Computed values

CoNiSi4 (P4/mmm); PBEsol; a-axis length 3.768 Å; c-axis length 5.341 Å; theoretical density 5.036 g/cm³; average nearest-neighbor distance ⟨dNN⟩ 2.301 Å
CuNiMnO₄ (No. 63); PBE+U; a-axis length 5.635 Å; b-axis length 8.850 Å; c-axis length 6.176 Å
Cs3BiSbI9 (P3m1); PBEsol; average volume per atom 45.8 Å^3/atom
GeSb₂Te₄ (GST-124), ultrathin sheet, uniaxial ε = +2% along the shortest lattice translation; HSE06; calculated smallest direct gap 0.620 eV
BiSbSeTe₂ (No. 160); PBE+D3(BJ); compression modulus 39 GPa
Pb₆Sn₂Se₃Te₅ (No. 38), ε_biax = -1% in the (001) plane; PBEsol; E_strained − E_unstrained 2.786 meV per atom; mean in-plane normal stress in the tension-positive convention -1.456 GPa
LiInCl₂ (No. 166), under an applied pressure of 9 GPa; HSE06+SOC; calculated smallest direct gap 1.994 eV
rhombohedral barium metatitanate (No. 160), ε_biax = +1.6% in the (101̄0) plane; RPBE (remark: doubtful); directional harmonic mean hole mass ⟨1/mh*⟩⁻¹ 1.611 m_0
Sc₃GaAl₂N₆ (No. 156); PET-OMat-S (machine-learned potential) (remark: without LO-TO splitting); highest optical phonon frequency at Γ 754 cm⁻¹
Li₂AuSn (No. 216), (111)-plane biaxial strain: +2.4%, cell clamped out of plane; r2SCAN; density of states within about 0.2 eV of the Fermi energy 0.256 states/eV per atom; average Fermi velocity 10.45 10⁵ m/s; E_strained − E_unstrained 9.474 meV per atom; mean in-plane normal stress in the tension-positive convention 3.592 GPa
Bi₂Br₂ClI₃, ultrathin sheet; PET-MAD-S 1.6 (machine-learned potential); formation energy -0.85 eV per atom
Zn2SnGeO6 (R3), +3% uniaxial strain along [0001], other dimensions held; PBEsol+D3(BJ) (remark: doubtful); directional harmonic mean hole mass ⟨1/mh*⟩⁻¹ 2.335 m_0
Ba₂LuMn₃O₇ (No. 47); PBE+U; formation energy -2.67 eV per atom
Ta₂O₅ (ditantalum pentoxide) (No. 59), +1.5% axial strain along [010] at fixed cross-section; PBE; average nearest-neighbor distance ⟨dNN⟩ 1.937 Å; shortest Ta–neighbor distance in the first coordination shell 1.901 Å; largest Ta–ligand distance in the first coordination shell 2.259 Å
Cd2SeTe (P-4m2); PET-OMat-S (machine-learned potential); GH 14.18 GPa; VRH Young's modulus 38.00 GPa; ΔE (vs. R3m phase) -4.42 meV per atom
SnGeSSe, sheet; PW91 (remark: doubtful); valence band maximum below the vacuum level 4.81 eV
TiO₂ (titanium(IV) oxide) (No. 154), ε_biax = +0.8% in the (0001) plane; r2SCAN (remark: doubtful); directional harmonic mean hole mass ⟨1/mh*⟩⁻¹ 1.701 m_0; vs lab value: unstrained TiO2 (anatase, I41/amd): hole mass = 0.8 m_e
ordered Cs₀.₅Li₁.₅O (No. 164); PET-MAD-S 1.6 (machine-learned potential); average volume per atom 20.6 Å^3/atom
VS₂ (vanadium(IV) sulfide) (No. 164), fixed SnS₂ cell; PBE+D3(BJ); frequency of the lowest Γ-point optical mode (negative values denote imaginary frequencies) -199.3 cm⁻¹
D8m pentamolybdenum trisilicide, ε_biax = +1% in the (001) plane; AM05; average volume per atom 14.2 Å^3/atom; vs lab value: unstrained Mo5Si3 (I4/mcm): volume = 14.17 Å³/atom (diffraction)
SnWO₅ (No. 6); LAK (remark: doubtful: it includes the strain energy of another functional's geometry); formation energy -2.06 eV per atom
inverse spinel Mg2SnO4 (Imma); PBE; average volume per atom 11.9 Å^3/atom
NaAuTe (No. 194), +0.5% [0001] uniaxial strain; B3LYP; calculated smallest direct gap 0.577 eV
Pb₂ZrSnO₆ (No. 160), under an applied pressure of 7.5 GPa; CHGNet 0.3.0 (machine-learned potential); relative enthalpy ΔH vs. the Fm3̄m polymorph -14.27 meV per atom